## NbMnPt14 [#123], neutral platinum vacancy defect (VPt) (site 2 of 5), 32 atoms/cell
PBEsol+DMFT results
largest persistent d-electron local moment in the paramagnet: 3.923 μ_B
largest equal-time local magnetic moment of any d shell: 4.033 μ_B

## Pt3SeS5 [#8], ultrathin sheet, 1 layer thick
DFT (LDA) results
calculated smallest direct gap: 1.707 eV

## CoPtCu2(100) slab [#119], film 5.5 angstroms in thickness
DFT (r2SCAN) results
avg. NN distance r_NN: 2.569 angstrom
film thickness t from the outermost nuclear positions: 3.726 angstrom
smallest interatomic separation: 2.553 angstrom

## WPt2Ni2(100) slab [#12], film 9.0 angstroms in thickness
BEEF-vdW results
calculated E_gap: 0.00 eV

## Nb3Te [Pm-3n], Al substituting for Nb, 1 in 24
DFT (r2SCAN) results
a-axis lattice constant: 5.270 angstrom
average distance from the dopant site to its 14 nearest neighbors: 3.064 angstrom
change in cell volume per atom: 0.044 %

## IrP2 [P21/c], (010) surface, 14.5 Å film
rev-vdW-DF2 results
remark: doubtful: it includes the strain energy of another functional's geometry
surface energy: 2.09 J/m^2

## Tl2MnCl2Br4(101) slab [#139], film 5.7 angstroms in thickness
HISS results
net magnetic moment μ: 0.33 Bohr magnetons per atom

## Y2PtNiC [#123], neutral platinum vacancy defect (VPt), vs. pure elements, 30 atoms/cell
MACE-MPA-0 (machine-learned potential) results
formation energy E_f: 2.11 eV

## Hf2ZrPd4Si4 [#12], neutral silicon interstitial (Si(i)), vs. pure elements, 33 atoms/cell
OFR2 results
remark: doubtful: it includes the strain energy of another functional's geometry
formation energy E_f: 2.87 eV

## Pd4SiP [Fddd], Ge substituting for Si, 1 in 4
DFT (r2SCAN) results
substitution energy E_sub: 0.53 eV

## InBiS [C2/m], sheet, 1 layer
r²SCAN+D3(BJ)+SOC results
electron affinity (EA): 3.50 eV

## CsCl-type LaAg(110) slab [#221], film 15.9 angstroms in thickness
DFT (r2SCAN) results
avg. NN distance r_NN: 3.172 angstrom
film thickness t from the outermost nuclear positions: 13.62 angstrom
smallest interatomic separation: 3.144 angstrom

## In2Ga2AlN5 [#8], substitutional carbon impurity at the nitrogen site (CN) (next to 2 Ga and 2 In), substituted fraction x = 1/25
DFT (PBEsol) results
remark: doubtful
calculated max. energy gap near E_F: 0.371 eV

## Mg4IrRh3 [R-3m], Al substituting for Mg (next to 3 Ir and 5 Rh), 1 in 16
MACE-MPA-0 (machine-learned potential) results
substitution energy E_sub: -1.80 eV

## RhPt2, (001)-oriented slab, thickness ≈ 12 Å, Ni substituted for the outermost Pt
DFT (LDA) results
work function: 4.93 eV

## Au3Cu [Pm-3m]
DFT (r2SCAN) results
D(E) averaged from about 0.4 eV below to about 0.4 eV above E_F: 0.280 states/eV per atom

## Nb3Te4 [#176], substitutional gold impurity at the niobium site (AuNb), substituted fraction x = 1/12
BLYP results
remark: doubtful: it includes the strain energy of another functional's geometry
substitution energy E_sub: 1.22 eV

## t-LaNbO4, substitutional aluminum impurity at the niobium site (AlNb), substituted fraction x = 1/8
hybrid DFT (HSE06) results
remark: doubtful: the run may have ended in a false, metastable or unconverged electronic or spin state
calculated max. energy gap near E_F: 4.066 eV
calculated HOMO-LUMO gap: 0.000 eV
expt.: undoped LaNbO4 (monoclinic fergusonite, C2/c): band gap = 4.35 eV (powder, UV-vis diffuse reflectance)

## RbCrSnSe4 [#6]
r²SCAN+rVV10 results
largest atomic spin magnetic moment: 3.031 μ_B

## scheelite-type YVO4
hybrid DFT (HSE06) results
average volume per atom: 11.7 Å3/atom
expt.: YVO4 (I41/amd): volume = 13.28 Å³/atom (diffraction)

## Hf3Ti7Ga3Sb3 [P-62m], neutral Ga-on-Sb antisite, 32-atom cell
rev-vdW-DF2 results
D(E) averaged from about 0.4 eV below to about 0.4 eV above E_F: 0.790 states/eV per atom

## Mg2Ni3As [#166], substitutional zinc impurity at the nickel site (ZnNi), substituted fraction x = 1/12
PET-OMat-S (machine-learned potential) results
substitution energy E_sub: 0.56 eV

## Mg3ZnSe4 [#215], substitutional tellurium impurity at the selenium site (TeSe), 25% Te-doped
DFT (LDA) results
calculated max. energy gap near E_F: 1.671 eV
calculated HOMO-LUMO gap: 1.671 eV

## Ba3Mg2 [P4/mmm], (101) surface, 16.8 Å film
DFT (r2SCAN) results
avg. NN distance r_NN: 3.741 angstrom
film thickness t from the outermost nuclear positions: 15.99 angstrom
smallest interatomic separation: 3.214 angstrom